{"compound": "BiHfNi", "space_group": "F-43m, No. 216", "method": "GGA-PBEsol", "cell volume per atom [Å³/atom]": 19.7}
{"compound": "O8PbSr6", "space_group": "Fm-3m, No. 225", "method": "GGA-PBEsol", "G_Hill [GPa]": 50.52, "aggregate Young's modulus Y (VRH) [GPa]": 126.9, "C11 [GPa]": 162.7, "C12 [GPa]": 48.72, "C44 [GPa]": 46.61}
{"compound": "Ag2BeS4Sn", "space_group": "I-42m, No. 121", "method": "GGA-PBEsol", "G_Hill [GPa]": 22.31, "aggregate Young's modulus Y (VRH) [GPa]": 60.52, "C11 [GPa]": 82.66, "C12 [GPa]": 60.68, "C13 [GPa]": 61.19}
{"compound": "HfPd3Zn2", "space_group": "P4/mmm, No. 123", "method": "LDA", "remark": "doubtful: it includes the strain energy of another functional's geometry", "formation energy from the elements [eV per atom]": -0.66}
{"compound": "FeMnNi4Pt2", "space_group": "C222, No. 21", "method": "HSE", "D(E) averaged from about 0.4 eV below to about 0.4 eV above E_F [states/eV per atom]": 0.331, "spin polarisation near the Fermi level [%]": -36.15, "highest spin moment of any atom [μB]": 4.225, "excess enthalpy over a mechanical mixture of I-4m2 FePtNi2 and I-4m2 MnPtNi2 [meV per atom]": -4.078}
{"compound": "Ag3Pd5", "space_group": "Cmmm, No. 65", "system": "ε_[010] = -0.8%, uniaxial", "method": "rMS-RPBEl", "theoretical band-gap energy [eV]": 0.00}
{"compound": "Ge5SiSn4", "space_group": "R3m, No. 160", "system": "at 2 gigapascals", "method": "GGA-PBEsol", "wavenumber of the lowest-lying optical phonon at the Brillouin zone centre (negative if imaginary) [cm^-1]": 25.89}
{"compound": "BiCaSn2", "space_group": "P4/mmm, No. 123", "method": "MACE-MPA-0 (machine-learned potential)", "C44 [GPa]": 16.36, "isotropic Poisson ratio (VRH)": 0.342, "polycrystalline longitudinal sound velocity [km s⁻¹]": 2.877, "transverse wave speed c_T in a polycrystalline solid [km s⁻¹]": 1.409, "Θ_D (elastic) [K]": 153.7}
{"compound": "Cu2SiTi", "space_group": "F-43m, No. 216", "method": "HSE", "wavenumber of the lowest-lying optical phonon at the Brillouin zone centre (negative if imaginary) [cm^-1]": 167.0}
{"compound": "Rh3Ru", "space_group": "Cmmm, No. 65", "method": "vdW-DF2", "cell volume per atom [Å³/atom]": 15.3}
{"compound": "SSbTi2", "space_group": "R3m, No. 160", "method": "r2SCAN+rVV10", "D(E) averaged from about 0.2 eV below to about 0.2 eV above E_F [states/eV per atom]": 0.636, "mean Fermi speed [10⁵ m/s]": 3.934}
{"compound": "CdMgSSe", "space_group": "R3m, No. 160", "system": "(0001) biaxial strain, ε = -1.5%", "method": "MS-PBEl", "energy relative to the unstrained structure [meV per atom]": 3.874, "half-trace of the in-plane stress tensor (compression negative) [GPa]": -1.427}
{"compound": "IrNb3", "space_group": "Pm-3n, No. 223", "method": "OFR2", "D(E) averaged from about 0.4 eV below to about 0.4 eV above E_F [states/eV per atom]": 0.748}
{"compound": "10H-silicon carbide", "space_group": "P3m1, No. 156", "system": "ε_[0001] = -0.5%, uniaxial", "method": "GGA-PBEsol", "energy relative to the unstrained structure [meV per atom]": 0.433, "applied uniaxial stress (σ > 0 for tension) [GPa]": -2.691}
{"compound": "CuNiRhSn", "space_group": "F-43m, No. 216", "system": "lattice fixed to that of RhNiCuGa", "method": "LDA", "mean Fermi speed [10⁵ m/s]": 4.966}
{"compound": "Hg3MgSeTe3", "space_group": "R3m, No. 160", "system": "(0001) biaxial strain, ε = -1.6%", "method": "r2SCAN+D3(BJ)-ATM", "cell volume per atom [Å³/atom]": 32.5}
{"compound": "S4VW2", "space_group": "C2/m, No. 12", "method": "GGA-PBEsol", "isotropic Poisson ratio (VRH)": 0.216, "polycrystalline longitudinal sound velocity [km s⁻¹]": 5.262, "transverse wave speed c_T in a polycrystalline solid [km s⁻¹]": 3.166, "Θ_D (elastic) [K]": 421.6}
{"compound": "Al2InNP2", "space_group": "I-4m2, No. 119", "method": "TPSSh", "theoretical direct band gap [eV]": 0.915}
{"compound": "cesium hexafluoroiodate(V)", "space_group": "R-3m, No. 166", "method": "SevenNet-l3i5 (machine-learned potential)", "wavenumber of the lowest-lying optical phonon at the Brillouin zone centre (negative if imaginary) [cm^-1]": -97.51}
{"compound": "alpha-germanium telluride", "space_group": "R3m, No. 160", "system": "(0001) biaxial strain, ε = +1%", "method": "r²SCAN", "cell volume per atom [Å³/atom]": 28.2, "experiment": "unstrained GeTe (Fm-3m): volume 27.27 Å³/atom (diffraction)"}
{"compound": "Ba3MgO4", "space_group": "Cmmm, No. 65", "method": "MACE-MPA-0 (machine-learned potential)", "B_0 [GPa]": 56}
{"compound": "SrCaTi2O6", "space_group": "Imm2", "method": "r2SCAN+D3(BJ)", "cell volume per atom [Å³/atom]": 11.5}
{"compound": "O2PdRb2", "space_group": "Cmc21, No. 36", "method": "r²SCAN", "directionally averaged hole effective mass (harmonic mean) [m_0]": 2.240}
{"compound": "Ag3Mg2Sr", "space_group": "P6/mmm, No. 191", "method": "optB88-vdW", "D(E) averaged from about 0.2 eV below to about 0.2 eV above E_F [states/eV per atom]": 0.384}